A two-dimensional structure of palladium disulfide (PdS2) was studied in GGA-PBEsol (remark: doubtful), where its orientationally averaged effective hole mass (harmonic average) equals 2.473 m_e.

rock salt niobium(III) nitride (on the lattice of HfN) was studied in rev-vdW-DF2, where its density of states N(E) averaged over approximately E_F ± 0.2 eV equals 0.542 states/eV per atom.

Within r²SCAN, ZnCdIn4Se8 in C2 is found to have an orientationally averaged effective hole mass (harmonic average) of 0.339 m_e.

orthorhombic ZnB4Ge in Pmmm, #47 (at 9 GPa) was studied in GGA-PBE, where its density of states N(E) averaged over approximately E_F ± 0.2 eV equals 0.180 states/eV per atom.

Within revPBE, hexagonal manganese monoselenide (MnSe) in P63/mmc, #194 (remark: not the ground state; doubtful) is found to have a density of states N(E) averaged over approximately E_F ± 0.2 eV of 0.723 states/eV per atom and a mean Fermi speed of 4.001 10⁵ m/s.

monoclinic SnWO5 in Pm, #6 (-0.75% biaxial strain in the (001) plane) was studied in HSE06@PBE, where its calculated E_g (direct) equals 2.763 eV.

hexagonal close-packed vanadium metal was studied in RPBE, where its density of states N(E) averaged over approximately E_F ± 0.2 eV equals 1.863 states/eV per atom.

tetragonal SrAg2Ge2 in I4/mmm, #139 was studied in GGA-PBEsol, where its mean atomic volume equals 21 Å^3/atom. Measurements on it find a volume of 21.49 Å³/atom (diffraction).